| formula | symmetry | case | lab value | method | remark | result |
|---|---|---|---|---|---|---|
| platinum scandium sulfide PtSc2S4 | P-1 | - | - | r2SCAN+rVV10 | - | mass density 4.84 g/cm^3; cohesive energy Ec 5.45 eV per atom |
| AlSi3C3N (11-20) | P3m1 | - | - | r2SCAN meta-GGA | - | valence band maximum below the vacuum level 5.16 eV |
| Fe-Co-Pd-Pt compound Fe4CoPd6Pt7 | Amm2 | - | - | r2SCAN meta-GGA | - | total magnetic moment per atom 1.15 μB/atom |
| GeSe4 | P-4 | - | - | r2SCAN+rVV10 | - | formation enthalpy -0.09 eV per atom |
| Ti-W-Ir compound Ti3W5Ir2 | P4/mmm | - | - | the RPA on formation and cohesion (on r2SCAN's orbitals) | - | RPA cohesive energy 7.42 eV per atom |
| V-Pd compound V4Pd | I4/m | (210) slab | - | r2SCAN+rVV10 | - | γ_surf 2.94 J/m^2 |
| chromium vanadium oxide CrV2O6 | P21 | - | - | r2SCAN+U | - | average volume per atom 9.9 Å^3/atom |
| lithium silver aluminum telluride LiAgAl2Te4 | Pc | - | - | HSE06 hybrid DFT | - | computed bandgap 2.80 eV |
| vanadium selenide VSe2 | Pa-3 | - | - | r2SCAN+D4 | - | average volume per atom 20.1 Å^3/atom |
| Rb4AgCuAuF11 | P42/mmc | - | - | r2SCAN+U | the magnetic order is undecided | maximum atomic magnetic moment μ_max 0.79 μ_B; μ_0M_s 0.04 T; E(lowest non-FM order) − E(FM) -15 meV per magnetic atom |
| strontium calcium ruthenium hydride Sr5CaRu3H18 | I-4m2 | - | - | r2SCAN meta-GGA | - | rigidity modulus 35 GPa; tensile modulus 87 GPa |
| Rh2OS2 | Ibca | - | - | r2SCAN+rVV10 | - | average volume per atom 14.6 Å^3/atom |
| nickel aluminum silicide Ni2Al2Si | P3m1 | - | - | r2SCAN meta-GGA | - | average volume per atom 12.9 Å^3/atom |
| MgAgAs-type PtTiGe | - | start: r²SCAN | - | G₀W₀@r2SCAN | - | smallest vertical quasi-particle gap at the G₀W₀ level with an r²SCAN reference 2.06 eV; Eg,dir − Eg (G0W0 on r2SCAN) 0.86 eV |
| MnLiOF | P3m1 | - | - | r2SCAN+U | - | average volume per atom 12.2 Å^3/atom |
| MgTeO3 | Pbca | - | - | r2SCAN+rVV10 | - | total magnetic moment per atom 0.00 μB/atom |
| copper mercury oxide CuHgO2 | I41/a | - | - | r2SCAN+U | - | total magnetic moment per atom 0.00 μB/atom |
| zinc scandium oxide ZnScO2 | P3m1 | - | - | r2SCAN meta-GGA | - | average volume per atom 12.4 Å^3/atom |
| LiAl3B6O16H4 | R3m | - | - | HSE06 hybrid DFT | - | computed bandgap 8.81 eV |
| AlSiNSeF2 | Pm | - | - | r2SCAN+rVV10 | - | average volume per atom 15.1 Å^3/atom |
| hafnium manganese phosphide HfMn4P2 | P42/mnm | u: 6.7, j: 0.82, double counting: fixed, bands: r2scan, kelvin: 600 | - | r2SCAN+DMFT at 600 K with U = 6.7 eV, J = 0.82 eV and a fixed double counting | - | magnetic-ion contribution to the states at the poorer edge of the DMFT gap (0 if there is no gap or a wide band sets it) 0.00 % |
| Mn-Au-Sn compound MnAu2Sn3 | R3m | - | - | r2SCAN meta-GGA | - | total magnetic moment per atom 0.73 μB/atom |
| gallium nitride GaN | P42/mnm | - | GaN (P63mc): volume = 11.52 Å³/atom (diffraction) | r2SCAN meta-GGA | - | average volume per atom 11.9 Å^3/atom |
| gadolinium manganese oxide Gd2Mn2O7 | Imma | - | - | r2SCAN+U | - | K0 198 GPa |